First-principles data

Li2CsSb (#166) | DFT (PBEsol) | elastic stiffness coefficient c13 1.27 GPa | elastic stiffness coefficient c33 30.23 GPa | elastic stiffness coefficient c44 4.89 GPa | Poisson's ratio (Hill) 0.213 | polycrystalline longitudinal sound velocity 3.067 km/s | vt (polycrystal) 1.851 km/s
Al4HgAs4Se (#160) | SCAN+rVV10 | E_form -0.51 eV/atom
ordered ZnS0.5Te0.5 (#160), +3.6% shear strain between [0001] and [1-100] | HSE06 hybrid DFT (remark: without LO-TO splitting) | maximum zone-center phonon frequency (no LO-TO splitting) 324 cm⁻¹
silver(I) dicyanamide (#62), -1% biaxial strain in the (001) plane | DFT (PBEsol) | mean atomic volume 15.2 Å3/atom; vs experiment: unstrained AgC2N3 (Pnma): volume = 14.53 Å³/atom (diffraction)